{"compound": "GeSSe", "space_group": "P3m1", "method": "LAK", "calculated energy gap [eV]": 0.52}
{"compound": "pyrochlore Lu2Ti2O7", "space_group": "Fd-3m", "system": "-3% biaxial strain in the (001) plane", "method": "DFT (PBEsol)", "calculated energy gap [eV]": 2.26}
{"compound": "Fe2P-type barium diiodide", "method": "PBE0@PBE", "calculated energy gap [eV]": 4.59}
{"compound": "ordered W0.5Mo0.5Si2", "space_group": "P2", "system": "-3% biaxial strain parallel to (001)", "method": "DFT-LDA", "remark": "doubtful: the gap is so narrow that the bands may be crossed or inverted", "calculated energy gap [eV]": 0.06}
{"compound": "ordered AlSeCl0.5Br0.5", "space_group": "Pmm2", "method": "GW (G₀W₀@PBE)", "calculated energy gap [eV]": 2.45}
{"compound": "InGaP2", "space_group": "P3m1", "system": "+3% shear strain between [11-20] and [1-100]", "method": "GW (G₀W₀@PBE)", "calculated energy gap [eV]": 1.28, "experiment": "InGaP2 (phase not stated): band gap = 1.83 eV (p-type layer in tandem cell)"}
{"compound": "stannic oxide", "space_group": "P6_222", "method": "r2SCAN meta-GGA", "calculated energy gap [eV]": 2.62, "experiment": "SnO2 (phase not stated): band gap = 3.6 eV (bulk, approximate)"}
{"compound": "NbS2Cl2", "space_group": "C2/m", "system": "uniaxially strained by -3.6% along [001]", "method": "HSE06@PBE", "calculated energy gap [eV]": 2.15, "experiment": "unstrained NbS2Cl2 (C2/m): band gap = 1.89 eV (single crystal, 298 K, indirect, optical absorption)"}
{"compound": "ScAlN2", "space_group": "C2/m", "method": "r2SCAN meta-GGA", "calculated energy gap [eV]": 1.18}
{"compound": "ordered ZnS0.1Se0.8Te0.1", "space_group": "Cm", "system": "-1% biaxial strain parallel to (001)", "method": "PBE0@PBE", "calculated energy gap [eV]": 2.66}
{"compound": "3C-carborundum", "space_group": "F-43m", "method": "PBE0", "calculated energy gap [eV]": 2.98, "experiment": "band gap = 2.3 eV"}
{"compound": "LaGa2", "space_group": "P6/mmm", "system": "at the lattice parameters of SrGa2", "method": "TPSS", "calculated energy gap [eV]": 0.00, "experiment": "unstrained LaGa2 (P6/mmm): band gap = 0 eV (a metal, no gap)"}
{"compound": "CdHgSSe", "space_group": "R3m", "method": "DFT (PBE)", "calculated energy gap [eV]": 0.00}
{"compound": "Sc2Ge2Te5", "space_group": "P-3m1", "method": "DFT-LDA", "calculated energy gap [eV]": 0.63}
{"compound": "LuGaO3", "space_group": "I4/mcm", "method": "HSE06@PBE", "calculated energy gap [eV]": 5.32}
{"compound": "Hg3SeTe2", "space_group": "Imm2", "system": "at the lattice parameters of Cd3SeTe2", "method": "HSEsol", "calculated energy gap [eV]": 0.00}
{"compound": "K2PtC2", "space_group": "P-3m1", "method": "DFT (PBEsol)", "calculated energy gap [eV]": 0.91}
{"compound": "rock-salt lithium hydride", "system": "uniaxially strained by -2% along [111]", "method": "HSE06@PBE", "calculated energy gap [eV]": 3.97}
{"compound": "HfNb2VO8", "space_group": "Cmmm", "system": "+1.6% strain along [001], no Poisson relaxation", "method": "r2SCAN meta-GGA", "calculated energy gap [eV]": 0.00}
{"compound": "orthorhombic CsPbBr3", "space_group": "Pnma", "system": "+1.2% biaxial strain in the (001) plane", "method": "PBE0", "calculated energy gap [eV]": 4.37}
{"compound": "ordered Sn0.25Ge0.25Si0.5O2", "space_group": "Pm", "system": "(100)-plane biaxial strain: -2.25%, cell clamped out of plane", "method": "HSE06@PBE", "calculated energy gap [eV]": 4.95}
{"compound": "TiSn2SSe5", "space_group": "P3m1", "system": "+3% strain along [11-20], no Poisson relaxation", "method": "PBE+D3(BJ)", "calculated energy gap [eV]": 0.00}
{"compound": "ordered Mg0.5Zn0.5Te", "space_group": "Pm", "method": "HSE03", "calculated energy gap [eV]": 2.15}
{"compound": "fluorite calcium difluoride", "method": "r2SCAN meta-GGA", "calculated energy gap [eV]": 8.09, "experiment": "band gap = 12.0 eV (approximate value)"}